Calculated properties

We ran DFT (r2SCAN) on HfRuRhIn (F4̄3m) and found that its average DOS within approximately ±0.2 eV of the Fermi level is 0.115 states/eV per atom, its direction-averaged Drude plasma frequency is 2.151 eV and its direction-averaged ρλ is 61.26 10⁻¹⁶ Ω m².
When WRu₃Si₄ (R3) (+0.75% shear strain between [11-20] and [1-100]) is calculated with GAM, the computed energy band gap is 0.00 eV.
When HfTa2WO10 (P4mm) is calculated with DFT (PBEsol), the lowest Γ-point phonon frequency excluding acoustic modes (imaginary reported as negative) is -25.07 cm^-1, the orientationally averaged electronic relative permittivity ε_r,∞ is 4.631 and the polarization-averaged long-wavelength refractive index is 2.152.
When CsCaCO3F (P-6m2) is calculated with AFQMC, the energy of cohesion is 5.303 eV per atom.
We ran WC on antiperovskite Sr₃NSb and found that its computed energy band gap is 0.27 eV. Measurements on it find an optical gap of 1.15 eV (at an unstated temperature, by diffuse reflectance, on a powder).
When Pd₃Te₂ (R32) is calculated with DFT (r2SCAN), the basal-plane ρ_e-ph at 300 K is 17.94 μΩ-cm, the phonon-limited resistivity along the c axis at 300 K is 18.24 μΩ-cm, the EPC constant λ is 0.203 and the electronic MFP λ_e (T = 300 K) is 13.14 nm.
When Hf₂Mo (P4/mmm) is calculated with hybrid DFT (HSE06), the formation energy is 0.12 eV per atom.
We ran DFT (r2SCAN) on Zr₄CuZn (P4/mmm) (on the lattice of Ti4CuZn) (remark: without LO-TO splitting) and found that its highest-frequency Γ mode without LO–TO splitting is 275 cm^-1.